Simulation summary

Crystal	Symmetry	System	Theory	Remark	Result	experiment
HfTiN	Pmn21	-	r²SCAN	-	density of electronic states g(E) within roughly 0.2 eV on either side of the Fermi level 0.428 states/eV per atom	-
GeBiSbTe4	R3m	uniaxial strain ∥ [1-100]: -0.8%	rev-vdW-DF2	doubtful	density of electronic states g(E) within roughly 0.2 eV on either side of the Fermi level 0.175 states/eV per atom	-
Pb4C3Ge	P3m1	-	r²SCAN	-	density of electronic states g(E) within roughly 0.2 eV on either side of the Fermi level 0.253 states/eV per atom	-
TiVO4	I-4m2	-	GGA-PBE	-	density of electronic states g(E) within roughly 0.2 eV on either side of the Fermi level 0.546 states/eV per atom; spin polarisation in the vicinity of the Fermi level 95.31 %; largest local magnetic moment (spin contribution) 0.793 μ_B; ΔE (vs. Cm phase) 30.33 meV/atom	-
Hf2Nb2CN3	R-3m	-	optB88-vdW	-	density of electronic states g(E) within roughly 0.2 eV on either side of the Fermi level 0.343 states/eV per atom	-
TaTe2	P63/mmc	-	DFT-LDA	-	density of electronic states g(E) within roughly 0.2 eV on either side of the Fermi level 0.951 states/eV per atom	-
HfNb2CrC4	R3m	-	r²SCAN	-	density of electronic states g(E) within roughly 0.2 eV on either side of the Fermi level 0.260 states/eV per atom; spin polarisation in the vicinity of the Fermi level 13.22 %; largest local magnetic moment (spin contribution) 2.485 μ_B	-
VMo2CrN4	P-6m2	-	r²SCAN	-	density of electronic states g(E) within roughly 0.2 eV on either side of the Fermi level 0.447 states/eV per atom	-
ZrSnP2Cl2	-	2D sheet, same cell size and shape as ZrTiP2Cl2	GGA-PBEsol	-	density of electronic states g(E) within roughly 0.2 eV on either side of the Fermi level 0.544 states/eV per atom	-
CsCl-type HfPt	-	-	rSCAN	-	density of electronic states g(E) within roughly 0.2 eV on either side of the Fermi level 0.735 states/eV per atom; avg. Fermi velocity vF 6.517 10⁵ m/s; Voigt–Reuss–Hill shear modulus 35.78 GPa; isotropic Young's modulus in the Voigt–Reuss–Hill (VRH) scheme 101.2 GPa; elastic tensor component C11 226.7 GPa; elastic tensor component C12 179.3 GPa	-
In4GaPAs4	I4mm	-	rSCAN	-	density of electronic states g(E) within roughly 0.2 eV on either side of the Fermi level 0.520 states/eV per atom	-
Hf2Ta2NbC5	R-3m	biaxial ε∥ = +1%, (0001) plane	optB88-vdW	-	density of electronic states g(E) within roughly 0.2 eV on either side of the Fermi level 0.263 states/eV per atom	-
WC-type WN	-	-	r²SCAN	-	density of electronic states g(E) within roughly 0.2 eV on either side of the Fermi level 0.494 states/eV per atom; avg. Fermi velocity vF 7.229 10⁵ m/s	-
Hf2TiVN4	P4mm	-3.6% axial strain along [100] at fixed cross-section	r²SCAN	-	density of electronic states g(E) within roughly 0.2 eV on either side of the Fermi level 0.465 states/eV per atom; E(ε) − E(0) 25.12 meV/atom; applied uniaxial stress (σ > 0 for tension) -21.39 GPa	-
hexagonal close-packed Nb	-	-	r²SCAN	-	density of electronic states g(E) within roughly 0.2 eV on either side of the Fermi level 1.334 states/eV per atom; avg. Fermi velocity vF 4.767 10⁵ m/s	-
Cd2PI	R-3m	-	rev-vdW-DF2	-	density of electronic states g(E) within roughly 0.2 eV on either side of the Fermi level 0.212 states/eV per atom; avg. Fermi velocity vF 5.159 10⁵ m/s	-
Fe4Co3	R3	at a pressure of 10 GPa	GGA-PBEsol	-	density of electronic states g(E) within roughly 0.2 eV on either side of the Fermi level 1.454 states/eV per atom; spin polarisation in the vicinity of the Fermi level -1.77 %; largest local magnetic moment (spin contribution) 2.231 μ_B	-
hexagonal close-packed Li	-	biaxial ε∥ = +3.6%, (11-20) plane	r²SCAN	-	density of electronic states g(E) within roughly 0.2 eV on either side of the Fermi level 0.456 states/eV per atom; avg. Fermi velocity vF 8.800 10⁵ m/s; E(ε) − E(0) 4.116 meV/atom; ⟨σ∥⟩ (tension positive) 0.837 GPa	-
Mg2Sb	I4/mmm	-	vdW-DF2	-	density of electronic states g(E) within roughly 0.2 eV on either side of the Fermi level 0.312 states/eV per atom	-
InBNP	Cm	-	rev-vdW-DF2	-	density of electronic states g(E) within roughly 0.2 eV on either side of the Fermi level 0.337 states/eV per atom; avg. Fermi velocity vF 4.814 10⁵ m/s	-
CrFeCN	P3m1	-2.4% (0001) biaxial strain, out-of-plane dimension fixed	GGA-PBE	-	density of electronic states g(E) within roughly 0.2 eV on either side of the Fermi level 0.663 states/eV per atom; avg. Fermi velocity vF 2.389 10⁵ m/s; spin polarisation in the vicinity of the Fermi level -24.48 %; largest local magnetic moment (spin contribution) 1.123 μ_B; E(ε) − E(0) 21.20 meV/atom; ⟨σ∥⟩ (tension positive) -14.63 GPa	-
LiAuTaCl6	R3	-	DFT-LDA	-	density of electronic states g(E) within roughly 0.2 eV on either side of the Fermi level 0.609 states/eV per atom	-
BeCe2As2Te	P-6m2	at 1.5 GPa	GGA-PBEsol	doubtful	density of electronic states g(E) within roughly 0.2 eV on either side of the Fermi level 2.199 states/eV per atom; spin polarisation in the vicinity of the Fermi level 95.19 %	-
Co2CO	P-6m2	-	GGA-PBE	-	density of electronic states g(E) within roughly 0.2 eV on either side of the Fermi level 0.951 states/eV per atom; avg. Fermi velocity vF 1.644 10⁵ m/s; spin polarisation in the vicinity of the Fermi level -85.42 %; largest local magnetic moment (spin contribution) 0.985 μ_B	-
IrCoAl4	Cmmm	uniaxial strain ∥ [100]: +1.5%	r²SCAN	-	density of electronic states g(E) within roughly 0.2 eV on either side of the Fermi level 0.352 states/eV per atom	-
rutile NbO2	-	-	GGA-PBE	-	density of electronic states g(E) within roughly 0.2 eV on either side of the Fermi level 0.498 states/eV per atom	-
PtNi4Al5	P4/mmm	-	r²SCAN	-	density of electronic states g(E) within roughly 0.2 eV on either side of the Fermi level 0.399 states/eV per atom	-
PbCdSeTe	Amm2	at a pressure of 8 GPa	r²SCAN	-	density of electronic states g(E) within roughly 0.2 eV on either side of the Fermi level 0.105 states/eV per atom	-
CuFe	R-3m	-	revPBE	-	density of electronic states g(E) within roughly 0.2 eV on either side of the Fermi level 0.862 states/eV per atom; avg. Fermi velocity vF 3.787 10⁵ m/s; spin polarisation in the vicinity of the Fermi level -39.55 %; largest local magnetic moment (spin contribution) 2.306 μ_B	Fe0.5Cu0.5 (alloy, Fm-3m): ordered moment = 2.35 μB (for Fe, low-temperature saturation magnetization)
Fe2CoAl	P4/mmm	-	GGA-PBEsol	-	density of electronic states g(E) within roughly 0.2 eV on either side of the Fermi level 0.928 states/eV per atom; avg. Fermi velocity vF 2.441 10⁵ m/s; spin polarisation in the vicinity of the Fermi level -58.49 %; largest local magnetic moment (spin contribution) 1.949 μ_B	-
MoVS2Se2	P-6m2	-	PBE+D3(BJ)	-	density of electronic states g(E) within roughly 0.2 eV on either side of the Fermi level 0.426 states/eV per atom; spin polarisation in the vicinity of the Fermi level -44.62 %; largest local magnetic moment (spin contribution) 0.629 μ_B	-
PbGeSi6	P3m1	-	GGA-PBEsol	-	density of electronic states g(E) within roughly 0.2 eV on either side of the Fermi level 0.161 states/eV per atom	-